First-principles data

Crystal & Space group & System & Theory & Remark & Result & measured \\
\hline
FeNi4Zn3 & P4/mmm, #123 & - & GGA-PBEsol & - & unit-cell parameter a 2.601 Å; lattice constant c 13.38 Å; volumetric mass density 8.927 g/cm^3; average nearest-neighbor distance ⟨dNN⟩ 2.477 Å; shortest Ni–neighbor distance in the first coordination shell 2.453 Å; longest Ni–X distance (X = first-shell neighbor) 2.601 Å & - \\
orthorhombic dinickel silicide & - & - & r2SCAN meta-GGA & - & unit-cell parameter a 4.942 Å; b 3.694 Å; lattice constant c 7.005 Å; volumetric mass density 7.555 g/cm^3; average nearest-neighbor distance ⟨dNN⟩ 2.299 Å; shortest Si–neighbor distance in the first coordination shell 2.289 Å & a = 4.99, b = 3.72, c = 7.03 Å (diffraction, on the paper's own axes), density = 7.4 g/cm³ (orthorhombic, 298 K) \\
RuNiCu & Imm2, #44 & - & r2SCAN meta-GGA & - & unit-cell parameter a 2.529 Å; b 3.637 Å; lattice constant c 7.800 Å; volumetric mass density 10.34 g/cm^3; average nearest-neighbor distance ⟨dNN⟩ 2.529 Å; shortest Ni–neighbor distance in the first coordination shell 2.529 Å & - \\
Ti2CN & C2/m & - & r2SCAN meta-GGA & - & unit-cell parameter a 10.05 Å; b 3.029 Å; lattice constant c 5.251 Å; volumetric mass density 5.142 g/cm^3; average nearest-neighbor distance ⟨dNN⟩ 2.131 Å; β (conventional cell) 100.1 deg & - \\
CrPt4CoP & P4/mmm, #123 & - & GGA-PBEsol & doubtful & unit-cell parameter a 3.847 Å; lattice constant c 6.647 Å; volumetric mass density 15.56 g/cm^3; average nearest-neighbor distance ⟨dNN⟩ 2.498 Å & - \\
C2H8BrNOGe & P-1, #2 & under 4.5 GPa & HSE06+D3 & - & unit-cell parameter a 5.525 Å; b 5.904 Å; lattice constant c 8.342 Å; volumetric mass density 2.786 g/cm^3; average nearest-neighbor distance ⟨dNN⟩ 1.318 Å; average distance from the Br site to its 2 nearest neighbors 2.470 Å & - \\
CaY3Al8 & R3m, #160 & - & r2SCAN meta-GGA & - & unit-cell parameter a 5.575 Å; lattice constant c 27.22 Å; volumetric mass density 3.553 g/cm^3; average nearest-neighbor distance ⟨dNN⟩ 2.929 Å; shortest Al–neighbor distance in the first coordination shell 2.759 Å; longest Al–X distance (X = first-shell neighbor) 2.801 Å & - \\
Ti6CrSb2 & Amm2 & - & GGA-PBEsol & - & unit-cell parameter a 3.377 Å; b 12.60 Å; lattice constant c 7.256 Å; volumetric mass density 6.267 g/cm^3; average nearest-neighbor distance ⟨dNN⟩ 2.635 Å; shortest Cr–neighbor distance in the first coordination shell 2.427 Å & - \\
AgInS2 (AIS) & R-3m, #166 & - & r2SCAN meta-GGA & - & unit-cell parameter a 3.787 Å; lattice constant c 19.27 Å; volumetric mass density 5.968 g/cm^3; average nearest-neighbor distance ⟨dNN⟩ 2.682 Å & a = 3.772, c = 19.349 Å (293 K, synchrotron powder X-ray diffraction); AgInS2 (chalcopyrite, I-42d): density = 5 g/cm³ (X-ray) \\
CaTiPb2O6 & P4mm, #99 & - & r2SCAN meta-GGA & - & unit-cell parameter a 3.905 Å; lattice constant c 9.247 Å; volumetric mass density 7.045 g/cm^3; average nearest-neighbor distance ⟨dNN⟩ 2.071 Å & - \\
BaYb2NiO5 & Immm, #71 & - & HSE06 hybrid DFT & - & unit-cell parameter a 3.729 Å; b 5.658 Å; lattice constant c 11.13 Å; volumetric mass density 8.799 g/cm^3; average nearest-neighbor distance ⟨dNN⟩ 2.177 Å; shortest Ni–neighbor distance in the first coordination shell 1.864 Å & a = 3.745, b = 5.707, c = 11.04 Å (diffraction, on the paper's own axes) \\
In3GaTe4 & Pmmm, #47 & -2.4% axial strain in the [010] direction & r2SCAN meta-GGA & - & unit-cell parameter a 4.382 Å; b 5.995 Å; lattice constant c 8.773 Å; volumetric mass density 6.661 g/cm^3; average nearest-neighbor distance ⟨dNN⟩ 2.998 Å; shortest Te–neighbor distance in the first coordination shell 2.998 Å & - \\
plattnerite (lead(IV) oxide) & - & (001) in-plane biaxial strain of +1% & r2SCAN meta-GGA & - & unit-cell parameter a 5.043 Å; lattice constant c 3.384 Å; volumetric mass density 9.230 g/cm^3; average nearest-neighbor distance ⟨dNN⟩ 2.179 Å; shortest Pb–neighbor distance in the first coordination shell 2.179 Å; longest Pb–X distance (X = first-shell neighbor) 2.193 Å & unstrained PbO2 (rutile, P42/mnm): a = 4.955, c = 3.383 Å (powder, neutron diffraction); unstrained PbO2 (tetragonal, P42/mnm): density = 9375 kg/m³, or 9.375 g/cm³ (293 K) \\
MgYPd4SnPb & C2/m & at 10 GPa & r2SCAN meta-GGA & - & unit-cell parameter a 15.31 Å; b 4.581 Å; lattice constant c 7.978 Å; volumetric mass density 10.42 g/cm^3; average nearest-neighbor distance ⟨dNN⟩ 2.721 Å; shortest Pd–neighbor distance in the first coordination shell 2.611 Å & - \\
Ni3In4Sn & P4mm, #99 & +2.25% axial strain in the [110] direction & r2SCAN meta-GGA & - & unit-cell parameter a 3.152 Å; lattice constant c 14.71 Å; volumetric mass density 8.569 g/cm^3; average nearest-neighbor distance ⟨dNN⟩ 2.751 Å; shortest Sn–neighbor distance in the first coordination shell 2.713 Å; longest Sn–X distance (X = first-shell neighbor) 2.757 Å & - \\
Lu2BiO2 & I4/mmm, #139 & - & r2SCAN meta-GGA & - & unit-cell parameter a 3.801 Å; lattice constant c 13.24 Å; volumetric mass density 10.26 g/cm^3; average nearest-neighbor distance ⟨dNN⟩ 2.447 Å; shortest O–neighbor distance in the first coordination shell 2.186 Å; longest O–X distance (X = first-shell neighbor) 2.186 Å & a = 3.808, c = 13.056 Å (ThCr2Si2 type, polycrystal, near-ideal composition, 99.3 mol% pure, powder XRD Rietveld) \\
BaCuO2 (barium cuprate) & Cmmm, #65 & - & r2SCAN meta-GGA & - & unit-cell parameter a 5.669 Å; b 11.57 Å; lattice constant c 3.723 Å; volumetric mass density 6.334 g/cm^3; average nearest-neighbor distance ⟨dNN⟩ 2.148 Å; shortest Ba–neighbor distance in the first coordination shell 2.682 Å & - \\
PdPtCu2O4 & P2/m & -2% uniaxial strain along [001] & r2SCAN meta-GGA & - & unit-cell parameter a 5.168 Å; b 2.890 Å; lattice constant c 6.097 Å; volumetric mass density 9.224 g/cm^3; average nearest-neighbor distance ⟨dNN⟩ 1.933 Å; shortest Pt–neighbor distance in the first coordination shell 1.918 Å & - \\
Sc2Sb2Se3Te3 & Pm, #6 & under 2 GPa & r²SCAN+D3(BJ) & - & unit-cell parameter a 6.922 Å; b 3.994 Å; lattice constant c 9.968 Å; volumetric mass density 5.924 g/cm^3; average nearest-neighbor distance ⟨dNN⟩ 2.735 Å; shortest Te–neighbor distance in the first coordination shell 2.702 Å & - \\
C4H12I4N2 & P-1, #2 & - & r2SCAN meta-GGA & - & unit-cell parameter a 6.545 Å; b 7.545 Å; lattice constant c 8.280 Å; volumetric mass density 2.970 g/cm^3; average nearest-neighbor distance ⟨dNN⟩ 1.368 Å; shortest H–neighbor distance in the first coordination shell 1.032 Å & a = 6.519, b = 7.495, c = 8.131 Å (single crystal, 295 K, single-crystal X-ray diffraction, on the paper's own axes) \\
WMoS3Te & - & sheet & r2SCAN meta-GGA & - & unit-cell parameter a 3.270 Å; b 5.639 Å; average nearest-neighbor distance ⟨dNN⟩ 2.456 Å; thickness excluding van der Waals radii 3.489 Å; shortest S–neighbor distance in the first coordination shell 2.395 Å; longest S–X distance (X = first-shell neighbor) 2.429 Å & - \\
CsTaAs2O8 & C2/m, #12 & - & HSE06 hybrid DFT & - & unit-cell parameter a 8.967 Å; b 5.460 Å; lattice constant c 9.141 Å; volumetric mass density 4.398 g/cm^3; average nearest-neighbor distance ⟨dNN⟩ 1.822 Å; β (conventional cell) 93.34 deg & - \\
Cd2Zn2Se3Te & C2, #5 & - & HSE06 hybrid DFT & - & unit-cell parameter a 13.35 Å; b 6.044 Å; lattice constant c 6.051 Å; volumetric mass density 5.473 g/cm^3; average nearest-neighbor distance ⟨dNN⟩ 2.545 Å; β (conventional cell) 116.5 deg & - \\
VCoSi & R-3m, #166 & - & r2SCAN meta-GGA & - & unit-cell parameter a 3.747 Å; lattice constant c 19.69 Å; volumetric mass density 5.742 g/cm^3; average nearest-neighbor distance ⟨dNN⟩ 2.335 Å & - \\
HfSnSe2Te2 & P3m1, #156 & - & r²SCAN+D3(BJ) & - & unit-cell parameter a 3.905 Å; lattice constant c 26.05 Å; volumetric mass density 6.857 g/cm^3; average nearest-neighbor distance ⟨dNN⟩ 2.788 Å; shortest Hf–neighbor distance in the first coordination shell 2.695 Å; longest Hf–X distance (X = first-shell neighbor) 2.867 Å & - \\
Na4LiI5 & R-3m, #166 & (11-20) in-plane biaxial strain of +1% & HSE06 hybrid DFT & - & unit-cell parameter a 4.535 Å; lattice constant c 56.21 Å; volumetric mass density 3.684 g/cm^3; average nearest-neighbor distance ⟨dNN⟩ 3.183 Å; shortest Na–neighbor distance in the first coordination shell 3.230 Å; longest Na–X distance (X = first-shell neighbor) 3.258 Å & - \\
Sn2GeS6 & R-3, #148 & under 2 GPa & r²SCAN+rVV10 & - & unit-cell parameter a 6.162 Å; lattice constant c 17.02 Å; volumetric mass density 4.473 g/cm^3; average nearest-neighbor distance ⟨dNN⟩ 2.447 Å; shortest Ge–neighbor distance in the first coordination shell 2.418 Å; longest Ge–X distance (X = first-shell neighbor) 2.418 Å & - \\
TiNi5 & Cmmm, #65 & - & r2SCAN meta-GGA & - & unit-cell parameter a 3.530 Å; b 10.56 Å; lattice constant c 3.562 Å; volumetric mass density 8.534 g/cm^3; average nearest-neighbor distance ⟨dNN⟩ 2.472 Å; min. NN distance for Ni 2.439 Å & - \\
Mo2STe3 & P3m1, #156 & (0001) in-plane biaxial strain of +2% & rev-vdW-DF2 & - & unit-cell parameter a 3.520 Å; lattice constant c 27.00 Å; volumetric mass density 6.957 g/cm^3; average nearest-neighbor distance ⟨dNN⟩ 2.652 Å; shortest S–neighbor distance in the first coordination shell 2.478 Å; longest S–X distance (X = first-shell neighbor) 2.479 Å & - \\
ZrNbFe3Co & R3m, #160 & - & GGA-PBEsol & - & unit-cell parameter a 4.741 Å; lattice constant c 11.96 Å; volumetric mass density 8.784 g/cm^3; average nearest-neighbor distance ⟨dNN⟩ 2.514 Å & - \\
Cd2NiO3 & P-3m1, #164 & FM configuration & GGA-PBEsol & - & unit-cell parameter a 3.196 Å; lattice constant c 7.822 Å; volumetric mass density 7.956 g/cm^3; average nearest-neighbor distance ⟨dNN⟩ 2.225 Å & - \\
anatase titania & - & - & HSE06 hybrid DFT & - & unit-cell parameter a 3.762 Å; lattice constant c 9.603 Å; volumetric mass density 3.902 g/cm^3; average nearest-neighbor distance ⟨dNN⟩ 1.928 Å; shortest Ti–neighbor distance in the first coordination shell 1.928 Å; longest Ti–X distance (X = first-shell neighbor) 1.980 Å & a = 3.793, c = 9.512 Å (anatase), density = 3.9 g/cm³ (anatase, specific gravity) \\